Simulation summary

compound	space group	case	functional	theoretical band gap [eV]	expt.
Sn₂GeSi	Pmm2, no. 25	-	rMS-RPBEl	0.0	-
CdBe₃S₃Se	Pmm2, no. 25	+3% uniaxial strain along [100], other dimensions held	LDA	2.4	-
In₃GaN₃Sb	R3m, no. 160	-	HISS	0.0	-
InGaAl₂AsPSb₂	P1, no. 1	-	r²SCANh	1.1	-
ZnHg3S2Te2	R3m	-	LDA	0.0	-
D022-MgAl₃	I4/mmm, no. 139	-	AM05	0.0	-
strontium calcium arsenide SrCaAs₂	P6̄m2, no. 187	-	HSE06	0.4	-
titanium aluminum silicide Ti₂AlSi	P4/mmm, no. 123	-	PBEsol	0.0	-
zincblende beryllium monosulfide	F4̄3m, no. 216	-1.5% biaxial strain in the (111) plane	GLLB-SC	4.8	unstrained BeS (F-43m): band gap 5.5 eV
1T-tantalum(IV) telluride	P3̄m1, no. 164	-	HSEsol	0.0	TaTe2 (C2/m): band gap 0 eV (metallic, no gap)
zinc gallium aluminum oxide Zn₂Ga₃AlO₈	R3̄m, no. 166	+3% biaxial strain in the (0001) plane, other dimensions held	DD-RSH-CAM	5.8	-
titanium rhodium arsenide TiRhAs	F4̄3m, no. 216	-1% uniaxial strain along [111]	HSE06	1.6	-
beryllium zinc telluride BeZn₄Te₅	R3m, no. 160	-	HSE06	2.5	-
Pt-Au-Zn compound PtAu₂Zn	P4/mmm, no. 123	on the lattice of NiAu2Zn	HSE06	0.0	-
PtB3	P-6m2	-	r²SCAN+SOC	0.0	-
Nb-Ru-Pd-Cu compound NbRuPdCu	Pmmm, no. 47	-	HSE06	0.0	-
MgGeO3	P21/m	-	HSE06+D3(BJ)	4.9	MgGeO3 (Pbca): optical gap 5.68 eV (polycrystal, 295 K, diffuse reflectance)
kesterite AgCuZnSnSe₄	-	-	r²SCANh	0.7	AgCuZnSnSe4 (alloy, I-4): band gap 1.12 eV (film)
La-Mg-Ni-Ga compound LaMgNi₂Ga₂	P3̄m1, no. 164	at 6 GPa	HSE06	0.0	-
KO₃Cl phase II	R3m, no. 160	-	RS-DDH	8.9	KO3Cl (P21/m): band gap 8.0 eV (reflection and photoemission yield spectra)
scandium indium gallium nitride ScIn₂GaN₄	C2/m, no. 12	+1.5% biaxial strain in the (010) plane	DD-RSH-CAM	1.8	-
SnGeO₄	Cmmm, no. 65	-	vdW-DF3-opt2	0.7	-
inverse spinel magnesium orthostannate	Imma, no. 74	-	SCAN0	5.5	-
GeSi₅	I4̄m2, no. 119	-	HSE06	1.1	-
Pd-In compound PdIn₂	I4/mcm, no. 140	+1.6% biaxial strain in the (100) plane, other dimensions held	HSE06	0.0	-
Ti-W-Ir compound TiWIr₆	P4/mmm, no. 123	-	r²SCAN+rVV10	0.0	-
sodium lithium chloride NaLiCl₂	Amm2, no. 38	-	HSE06	6.4	-
rubidium tin arsenide RbSnAs	R3m, no. 160	-	HSE06	0.9	-
MgZnSSe	Pmm2, no. 25	+1% biaxial strain in the (001) plane	HSE12	3.5	-
CuAuZnGeS₄	I4̄, no. 82	-	PBEsol	0.3	-
yttrium orthoscandate	P2₁/m, no. 11	-	AM05	4.2	YScO3 (amorphous): band gap 6.0 eV (film)
wurtzite BP	P63mc	-0.8% uniaxial strain along [11-20]	CAM-B3LYP	4.7	unstrained BP (adamantine, F-43m): band gap 2.0 eV (300 K)